First-principles data

compound; symmetry; system; experimental value; functional; result
K₃FeO₂; P4₁2₁2, #92; S-on-O substitution, site fraction 1/8; -; TASK; "calculated largest Eg near the Fermi energy 1.467 eV; calculated HOMO-LUMO energy gap ΔEHL 1.467 eV"
Ba5Bi2OTe; P4/mmm; P substituting for Te, 1 in 4; -; HSE06; "calculated largest Eg near the Fermi energy 1.152 eV; calculated HOMO-LUMO energy gap ΔEHL 0.000 eV"
double perovskite La₂CoPtO₆; -; -; ordered moment = 2.8 μB (monoclinic double perovskite, for Co, 12 K, neutron powder diffraction); HISS; "calculated largest Eg near the Fermi energy 4.630 eV; calculated HOMO-LUMO energy gap ΔEHL 4.630 eV; maximum atom-resolved spin moment 2.691 μ_B"
SnSSe; P3m1, #156; neutral antisite S on the Sn sublattice (site 3 of 4), simulation box of 36 atoms; SnSSe (alloy, P-3m1): band gap = 1.59 eV (nanostructure, diffuse reflectance); SCAN0; "calculated largest Eg near the Fermi energy 2.261 eV; calculated HOMO-LUMO energy gap ΔEHL 2.261 eV"